DFT results

compound, symmetry, case, method, remark, result, experiment
Ti3B2O, Cmmm, -, r2SCAN meta-GGA, -, energy of formation -1.53 eV/atom, -
Ga2ZnSe2S2, "P-42_1m, tetragonal", -, r2SCAN meta-GGA, -, bulk modulus 50 GPa, -
WO2, P63/mmc, -, HSE06+D3, -, volume 11.0 Å³/atom, WO2 (P21/c): volume 11.09 Å³/atom (diffraction)
Y6RuO12 (yttrium ruthenium oxide), "R-3, rhombohedral", -, r2SCAN meta-GGA, -, shear modulus 64 GPa; Young's modulus 168 GPa, -
Ta4S, P4/nmm, -, r2SCAN meta-GGA, -, net moment 0.00 μB/atom, -
KSi3As3, "Pbam, orthorhombic", -, G0W0 from r²SCAN (with r²SCAN's spin-orbit coupling added), -, theoretical least direct gap by G0W0 with spin-orbit coupling 2.43 eV; theoretical excess of the least direct gap over the band gap by G0W0 with spin-orbit coupling 0.04 eV, -
RuGa2 intermetallic, "Fddd, orthorhombic", -, "the study of doping limits (r²SCAN, against HSE06's band edges)", -, p-type doping limit above the valence-band top -1.07 eV; n-type doping limit below the conduction-band bottom 0.13 eV, -
KNaBaO2, P21/m, (001) surface, band alignment in G0W0 (on r²SCAN's bands), -, ionisation energy by G0W0 at the most stable face 3.52 eV; electron affinity by G0W0 -1.19 eV, -
La2CoHfO6 (lanthanum cobalt hafnium oxide), "P2_1/c, monoclinic", neutral oxygen vacancy, r²SCAN+U+rVV10, -, change of the net moment by a vacancy 0.00 μB, -
Sn5Ga3Co8Ta8Li3 (11-20) surface, "R3m, rhombohedral", nonmagnetic calculation, r2SCAN meta-GGA, -, work function 4.01 eV, -
Ti2GaO (titanium gallium oxide), "P6_3/mmc, hexagonal", -, r2SCAN meta-GGA, the magnetic order is undecided, largest atomic moment 0.19 μB; magnetisation 0.00 T; size of the spin polarisation at Fermi level 0.00 %; lead of parallel spins over the best other order -1 meV per magnetic atom, -
RbSr2Y2Ge2O12As, "I4_1/acd, tetragonal", gallium replacing germanium, "r²SCAN, against HSE06's band edges", -, "defect's acceptor level, above the valence-band top 1.84 eV; defect's deepest level, from the nearer band edge 1.84 eV", -
Ta3Nb3Sb2 (tantalum niobium antimonide), "P4mm, tetragonal", -, r2SCAN meta-GGA, -, volume 20.4 Å³/atom, -
Zr5Ge4 (zirconium germanide), "R3, rhombohedral", helium in an interstitial position, r2SCAN meta-GGA, -, binding energy of one added He atom -0.69 eV; volume that one added He atom takes up 2.7 Å³; change of the cell's net moment with one He atom added 0.00 μB, -
Ag11V4O16 (silver vanadium oxide), "P-1, triclinic", -, r2SCAN meta-GGA, -, density 6.00 g/cm³; energy above competing phases 11 meV/atom; cohesive energy 4.37 eV/atom; states at Fermi level 0.24 per eV per atom, -
spinel In2ZnO4, "Fd-3m, cubic", -, r2SCAN meta-GGA, -, volume 12.7 Å³/atom, -
Li3LuCl6 (lithium lutetium chloride), "C2, monoclinic", -, r2SCAN meta-GGA, -, energy of formation -2.27 eV/atom, -
BaCaCdGa2GeO8, Pc, -, "r²SCAN+U, scaled to measurement", -, energy of Mn²⁺'s emission from r2SCAN+U 2.31 eV, -
CuIn2VSe4 (copper indium vanadium selenide), "C2, monoclinic", -, r2SCAN meta-GGA, -, electronic permittivity by r2SCAN 13.10, -
Ca3PbO (calcium lead oxide), "P6_3/mmc, hexagonal", -, HSE06 hybrid DFT, -, net moment 0.00 μB/atom, -
GdCrO3, Pnma, -, BEEF-vdW, the magnetic order is undecided, net moment 0.00 μB/atom, -
luzonite-type AlGa3As4, -, -, r²SCAN+rVV10, -, elongation of the equilibrium shape 1; flatness of the equilibrium shape 1; mean surface energy of the equilibrium shape 0.90 J/m²; formation energy of a 5 nm particle -0.313 eV per atom; sphericity of the equilibrium shape 0.92, -
MgTa2O6, P42/mnm, -, r2SCAN meta-GGA, -, density 7.81 g/cm³; energy above competing phases 6 meV/atom; cohesive energy 6.99 eV/atom, -
2H-TaTe2, -, -, r²SCAN+rVV10, -, density 8.75 g/cm³; energy above competing phases 24 meV/atom, "TaTe2 (monoclinic, C2/m): density 9.16 g/cm³"
realgar (As4S4), P21/c, (11-1) surface, r²SCAN+rVV10, -, surface energy 0.16 J/m2, -
monoclinic TaInO4, -, -, evGW0 from r²SCAN, -, least direct gap by evGW0 6.16 eV, -
NbTi2ScZn2O10, "Pbcm, orthorhombic", -, r2SCAN meta-GGA, -, shear modulus 62 GPa; Young's modulus 167 GPa, -
AlTiTeSe2Cl, P-3m1, -, r²SCAN+D4, -, shear modulus 13 GPa; Young's modulus 33 GPa, -
Rb3CrSe4 (rubidium chromium selenide), "Pnma, orthorhombic", (021)-oriented surface, r²SCAN+rVV10, -, work function 3.79 eV, -
Na2CdSnS4 (sodium cadmium tin sulfide), "I-4, tetragonal", -, r²SCAN+rVV10, -, density 3.26 g/cm³; energy above competing phases 51 meV/atom; cohesive energy 3.35 eV/atom, -
Mg2Zn intermetallic, "Ibam, orthorhombic", (011)-oriented surface, r2SCAN meta-GGA, -, work function 3.79 eV, -
MgPt3In5Te, Fmm2, (111) surface, r2SCAN meta-GGA, -, adsorption energy of whole CO2 in r2SCAN -0.76 eV, -